Calculated properties

When MgHg$_{2}$Zn$_{3}$Te$_{6}$ (P3m1, #156) is calculated with PET-OMAD-S+D3(BJ) (machine-learned potential), the C44 is 11.04 GPa, the Hill-averaged Poisson ratio is 0.366, the longitudinal sound speed in the polycrystalline material is 3.203 km s⁻¹, the transverse wave speed c$_{T}$ in a polycrystalline solid is 1.470 km s⁻¹ and the Debye temperature Θ$_{D}$ from the average sound velocity is 159.0 K.
When H (I4/mmm) is calculated with HSE06+BSE, the ground-state direct-exciton binding energy is 3.658 eV, the first bright exciton energy E$_{X}$ is 7.431 eV and the BSE refractive index at 589 nm is 1.410. Measurements on H2 (P63/mmc) find a refractive index of 1.13 (at 514 nm, 4.4 K).
We ran r²SCAN on AgGaSSe (I2$_{1}$2$_{1}$2$_{1}$, #24) and found that its computed smallest direct gap is 1.249 eV. Experiment gives AgGaSSe (alloy, I-42d) a band gap of 2.33 eV (nanostructure, UV-vis absorption edge extrapolation).
When CdPbPAs (I2$_{1}$2$_{1}$2$_{1}$, #24) is calculated with PET-OMAD-S (machine-learned potential), the G$_{H}$ is 22.48 GPa, the VRH-averaged elastic modulus E is 58.72 GPa, the Hill-averaged Poisson ratio is 0.306, the longitudinal sound speed in the polycrystalline material is 3.564 km s⁻¹, the transverse wave speed c$_{T}$ in a polycrystalline solid is 1.884 km s⁻¹ and the Debye temperature Θ$_{D}$ from the average sound velocity is 206.8 K.
When NbVAu$_{8}$ (Cmmm, #65) is calculated with DFT-LDA, the computed bandgap is 0.0 eV.
We ran r2SCAN+SOC on Ba2Pd3Ga (Pmm2) and found that its volume is 26 Å³ per atom.
When Fe$_{2}$Pt$_{3}$ (I4/mmm, #139) is calculated with BLYP, the mean density of states in a window of roughly ±0.2 eV centred on E$_{F}$ is 0.686 states/eV per atom, the spin polarization near the Fermi level is -41.23 % and the maximum local spin moment is 3.008 μ_B.
We ran DFT-LDA on Cu$_{2}$HgGeTe$_{2}$SSe (Cm, #8) (+2.4% uniaxial strain along [001], other dimensions held) and found that its mean density of states in a window of roughly ±0.2 eV centred on E$_{F}$ is 0.110 states/eV per atom, its ΔE vs. the undeformed cell is 4.402 meV atom⁻¹ and its applied uniaxial stress (σ > 0 for tension) is 2.387 GPa.
When MgCd$_{4}$Se$_{5}$ (R3m, #160) (+1.2% biaxial strain in the (0001) plane) is calculated with HISS, the volume is 28 Å³ per atom.
We ran DFT-LDA on MnAlSi (I4mm) (remark: doubtful) and found that its electron effective mass is 1.11 m0.
We ran r²SCAN on lead metastannate (R-3, #148) (at 6 GPa) and found that its lattice parameter along the a axis is 5.426 Å, its lattice constant c is 17.68 Å, its ρ$_{calc}$ is 8.264 g/cc, its average nearest-neighbour interatomic distance is 2.094 Å, its minimum first-shell distance around Sn is 2.047 Å and its distance from tin to the furthest atom in its first coordination sphere is 2.068 Å. When PbSnO3 (phase not stated) at ambient pressure is measured, the density is 8.1 g/cm³.
We ran HSE on hcp Pb (P63/mmc) (started as hcp) and found that its mean density of states in a window of roughly ±0.2 eV centred on E$_{F}$ is 0.465 states/eV per atom and its mean Fermi velocity ⟨v$_{F}$⟩ is 13.59 10⁵ m/s.
When ZrTe2 (R-3m) is calculated with rVV10, the mean density of states in a window of roughly ±0.2 eV centred on E$_{F}$ is 0.303 states/eV per atom and the mean Fermi velocity ⟨v$_{F}$⟩ is 4.527 10⁵ m/s.
We ran PET-OMAD-S (machine-learned potential) on WSe3 (Pm-3m) (+1.6% biaxial strain in the (001) plane) (remark: without LO-TO splitting) and found that its ω$_{max}$(Γ) is 254 1/cm.
We ran SevenNet-0 (machine-learned potential) on In$_{3}$GaAs$_{3}$Sb (Cm, #8) and found that its formation energy from the elements is -0.2 eV/atom.
We ran r2SCAN+D3(BJ)-ATM on Rb2SeCl4IBr (I4mm) (+0.75% shear strain between [100] and [001]) and found that its relative permittivity ε$_{r}$ (electronic contribution, averaged over directions) is 3.837 and its polarization-averaged long-wavelength refractive index is 1.959.